Formula; Symmetry; Method; Calculated E_gap [eV]; experiment
stannous fluoride; No. 60; DD-RSH-CAM with spin-orbit coupling; 5.28; -
CdPtO₂(OH)₂; No. 12; DFT-HSE06; 3.47; -
Zn2Ga4Cr3Te12; C2/m; r2SCAN+rVV10; 0.00; -
Mo₃₆N₁₉; No. 12; DFT-r2SCAN; 0.00; -
Zn2Pd2W3MoS16; Cmm2; G0W0 with spin-orbit coupling; 2.23; -
InAlP₂; No. 115; DFT-HSE06; 2.27; Al0.5In0.5P (alloy, F-43m): smallest direct gap = 2.69 eV (film, 5 K)
Mg₅PtV₁₂O₃₆; No. 2; DFT-HSE06; 2.10; -
tin monosulfide; No. 198; HSE06 with spin-orbit coupling; 2.08; SnS (Pnma): band gap = 1.08 eV (300 K, optical absorption)
Cd2Al2O5; Ima2; DFT-HSE06; 2.53; -
AlIrCl₆; No. 5; r2SCAN+rVV10; 2.55; -
RaHfS₃; No. 194; DFT-HSE06; 0.98; -
Ru2HfSi; Fm-3m; DFT-HSE06; 0.85; -